At the GW (G0W0 from HSE06) level, AlSeH (#1) shows a calculated bandgap of 3.30 eV.

At the DFT (PBEsol) level, In4NP2Sb (#156) shows a V/N of 24.7 Å3/atom.

At the HSE06@PBE level, tetragonal rutile tin(IV) oxide (external pressure of 10 GPa) shows a calculated minimum direct band gap of 3.282 eV. Experiment gives SnO2 (rutile, P42/mnm) at ambient pressure a band gap of 3.7 eV.

At the DFT (PBEsol) level, SrNi (#194) shows a shear modulus (VRH average) of 21.94 GPa, a Hill Young's modulus EH of 56.81 GPa, an elastic stiffness c11 of 71.10 GPa, an elastic stiffness c12 of 29.83 GPa, an elastic stiffness c13 of 26.33 GPa and an elastic stiffness c33 of 114.6 GPa.

At the r2SCAN meta-GGA level, FrCs3Br4Cl4 (#38) shows an E_f of -1.59 eV atom⁻¹.

At the PBEsol+D3 level, Al2C (#194) shows a lowest zone-center optical phonon frequency (negative if imaginary) of 70.34 cm⁻¹.

According to GW (G0W0 from PBE), In2BP3 (#119) ((001) plane strained biaxially by -1.2%) (remark: doubtful) has a calculated bandgap of 0.85 eV.

According to rSCAN, tetragonal calcium dichloride has a calculated bandgap of 5.99 eV. When CaCl2 (Pnnm) is measured, the band gap is 10.5 eV (single crystal, XPS and quantum yield).

At the HSE06 hybrid DFT level, HgSc4Sb4S (#160) shows an E_f of -0.61 eV atom⁻¹.

According to SevenNet-l3i5 (machine-learned potential), BaCdAu2Zn (F222) has a shear modulus (VRH average) of 10.28 GPa, a Hill Young's modulus EH of 28.76 GPa, an elastic stiffness c11 of 53.59 GPa, an elastic stiffness c12 of 39.16 GPa, an elastic stiffness c13 of 45.32 GPa and an elastic stiffness c33 of 70.92 GPa.

At the rVV10 level, HfTi2Te6 (#162) ((0001) plane strained biaxially by -2%) shows a V/N of 28.5 Å3/atom.

According to r2SCAN meta-GGA, PtS (platinous sulfide) (#84) has a V/N of 17.2 Å3/atom. In the lab, PtS (P42/mmc) shows a volume of 18.36 Å³/atom (diffraction).

At the AM05 level, AlBN2 (#160) (external pressure of 1.5 GPa) shows a calculated minimum direct band gap of 3.634 eV.

At the SCAN+rVV10 level, Sc2MgSe4 (#160) shows an E_f of -1.63 eV atom⁻¹.

At the DFT (PBEsol) level, ordered Li3AuI0.5Br1.5 (#5) shows an electron band mass of 0.50 m₀.

According to r2SCAN meta-GGA, K2Mg3SnP4 (#21) (remark: doubtful) has an electron band mass of 0.35 m₀.

According to SevenNet-l3i5 (machine-learned potential), KAg2VO4 (#121) has a lowest zone-center optical phonon frequency (negative if imaginary) of -30.94 cm⁻¹.

At the HSE06+D3(BJ) level, HfV2S3Se3 (#156) (remark: doubtful: it includes the strain energy of another functional's geometry) shows an E_f of -1.16 eV atom⁻¹.

According to DFT (PBEsol), In2Al3N4As (R3m) (remark: without LO-TO splitting) has a highest-frequency Γ mode without LO–TO splitting of 750 cm⁻¹.

According to DFT-LDA, TiSn2O6 (P-31m) has a V/N of 11.1 Å3/atom.

According to r2SCAN meta-GGA, LaZnAl2Si (Fmm2) has a DOS near EF (about ±0.4 eV) of 0.431 states/eV per atom.

According to PET-OMat-S (machine-learned potential), In2GaAl2Sb5 (R3m) has a shear modulus (VRH average) of 22.52 GPa, a Hill Young's modulus EH of 57.31 GPa, an elastic stiffness c11 of 75.49 GPa, an elastic stiffness c12 of 27.51 GPa, an elastic stiffness c13 of 22.09 GPa and an elastic stiffness c33 of 83.25 GPa.

According to DFT (PBEsol), Ag2AlBTeSe3 (P1) has a bulk modulus K of 53 GPa.

According to r2SCAN meta-GGA, Sr2ScIn3O8 (#8) has a V/N of 13.2 Å3/atom.